DFT results

[PET-OMat-S (machine-learned potential)] Nb3MoCN3 (space group Pmm2): volume per atom = 10.9 Å³/atom
[PBE] YGe2NbO8 (space group I-4, No. 82): volume per atom = 11.0 Å³/atom
[MACE-MPA-0 (machine-learned potential)] cubic perovskite sodium metaantimonate: volume per atom = 12.5 Å³/atom; vs lab value: NaSbO3 (R-3): volume = 12.92 Å³/atom (diffraction)
[PBEsol] Sc2GaAlO6 (space group P-6m2, No. 187): volume per atom = 10.6 Å³/atom
[LDA] MoGaAs (space group I4mm, No. 107), (110) in-plane biaxial strain of -0.8%: volume per atom = 14.4 Å³/atom
[LDA] AlB3N4 (space group P-6m2, No. 187): volume per atom = 10.4 Å³/atom
[PBEsol] cubic disilver oxide (space group Pn-3m, No. 224): volume per atom = 17.5 Å³/atom; vs lab value: volume = 17.50 Å³/atom (diffraction)
[PBEsol] scheelite strontium tungsten oxide, uniaxial [001] strain of +3.6%: volume per atom = 14.8 Å³/atom